DFT results

Calculations on Ni3 Ta1 (P21/m) with r2SCAN+D4 yield a lattice constant a of 4.490 Å, a lattice constant b of 5.062 Å, a lattice constant c of 8.544 Å and a cell angle β of 100.86 degrees. Experimentally, it has a = 4.532, b = 5.125, c = 8.632 Å (quoted cell, on the paper's own axes).
With LAK, we obtain for L12 TaRh3 a lattice constant a of 3.917 Å. Experiment gives TaRh3 (Pm-3m) a = 3.86 Å.
Calculations on iron(III) selenite (P63/m) with revTPSS yield a lattice constant a of 8.026 Å and a lattice constant c of 7.385 Å. Experiment gives Fe2(SeO3)3 (P63/m) a = 7.872, c = 7.326 Å (293 K, diffraction).
Calculations on gadolinium hexaboride (Pm-3m) with revPBE yield a lattice constant a of 4.135 Å. Experiment gives it a = 4.107 Å (cubic).
Calculations on SrGeO3 (Pm-3m) with DFT (PBEsol) yield a lattice constant a of 3.803 Å.
With HSEsol, we obtain for fangite (Tl3AsS4) a lattice constant a of 8.906 Å, a lattice constant b of 10.768 Å and a lattice constant c of 9.072 Å. As measured, it has a = 8.894, b = 10.855, c = 9.079 Å (diffraction, on the paper's own axes).
With vdW-DF2, we obtain for antifluorite dilithium sulfide a lattice constant a of 5.751 Å. Experimentally, Li2S (Fm-3m) has a = 5.72 Å (anti-fluorite, 298 K).
Calculations on rock-salt scandium(III) nitride (Fm-3m) with r2SCAN meta-GGA yield a lattice constant a of 4.508 Å. In experiments on it, a = 4.44 Å (diffraction).
Calculations on alpha-Bi2O3 (P21/c) with DFT (PBE) yield a lattice constant a of 5.932 Å, a lattice constant b of 8.364 Å, a lattice constant c of 7.574 Å and a cell angle β of 112.69 degrees. As measured, it has a = 5.849, b = 8.164, c = 7.504 Å (alpha, monoclinic, 300 K, synchrotron powder XRD, on the paper's own axes).
With BEEF-vdW, we obtain for KBaB5O9 (P21/c) a lattice constant a of 6.767 Å, a lattice constant b of 14.767 Å, a lattice constant c of 8.592 Å and a cell angle β of 104.65 degrees.
Calculations on B2 ZrCo (Pm-3m) with revPBE+D3 yield a lattice constant a of 3.143 Å. As measured, it has a = 3.181 Å (CsCl type).
With rev-vdW-DF2, we obtain for magnesium thioindate (Imma) a lattice constant a of 7.678 Å, a lattice constant b of 7.600 Å and a lattice constant c of 10.753 Å.
With HSE06 hybrid DFT, we obtain for B2 Ca1 O8 Si2 (Pnma) a lattice constant a of 8.076 Å, a lattice constant b of 7.736 Å and a lattice constant c of 8.779 Å. Experimentally, it has a = 8.037, b = 7.722, c = 8.757 Å (298 K, diffraction, on the paper's own axes).
Calculations on B1 silver monochloride with DFT (PBEsol) yield a lattice constant a of 5.448 Å. In experiments on AgCl (Fm-3m), a = 5.55 Å (298 K).
Calculations on In3 Yb1 (Pm-3m) with revTPSS yield a lattice constant a of 4.535 Å. Experiment gives it a = 4.611 Å (diffraction).
Calculations on zero-dimensional perovskite tetracesium lead hexabromide (R-3c) with vdW-DF2 yield a lattice constant a of 14.044 Å and a lattice constant c of 17.705 Å. As measured, Cs4PbBr6 (R-3c) has a = 13.695, c = 17.303 Å (single crystal, single-crystal X-ray diffraction).
Calculations on 1T-vanadium(IV) selenide (P-3m1) with revTPSS yield a lattice constant a of 3.313 Å and a lattice constant c of 6.347 Å. In the lab, it shows a = 3.348, c = 6.122 Å (CdI2 type).
With PBE+D3, we obtain for KBOC (R3m) a lattice constant a of 10.110 Å and a lattice constant c of 8.893 Å. As measured, it has a = 10.075, c = 8.864 Å (296 K, diffraction).
Calculations on Cu2 Rb1 S4 V1 (Ama2) with DFT (PBEsol) yield a lattice constant a of 7.305 Å, a lattice constant b of 18.110 Å and a lattice constant c of 5.333 Å. Experiment gives Cu2 Rb1 S4 V1 (Ama2) a = 7.382, b = 18.187, c = 5.413 Å (293 K, diffraction, on the paper's own axes).
Calculations on PbFCl-type strontium chloride fluoride with DFT-LDA yield a lattice constant a of 4.018 Å and a lattice constant c of 6.800 Å. In experiments on SrClF (P4/nmm), a = 4.11 Å (E0_1 type).
Calculations on Ag5 S4 Sb1 (Cmc21) with DFT (PBE) yield a lattice constant a of 7.729 Å and a lattice constant c of 9.223 Å. Experimentally, it has a = 7.873, b = 12.467, c = 8.583 Å (diffraction, on the paper's own axes).
With BLYP, we obtain for Au3 Tm1 (Pmmn) a lattice constant a of 5.098 Å, a lattice constant b of 6.414 Å and a lattice constant c of 5.180 Å. Measurements on it find a = 5.068, b = 6.03, c = 4.93 Å (diffraction, on the paper's own axes).
With MS2, we obtain for Cr7C3 (Pnma) a lattice constant a of 4.479 Å, a lattice constant b of 6.920 Å and a lattice constant c of 11.932 Å. Experimentally, it has a = 4.526, b = 7.01, c = 12.142 Å (diffraction, on the paper's own axes).
With r2SCAN+rVV10, we obtain for tetragonal AISe a lattice constant a of 6.124 Å and a lattice constant c of 11.774 Å. In the lab, AgInSe2 (I-42d) shows a = 6.09 Å (298 K).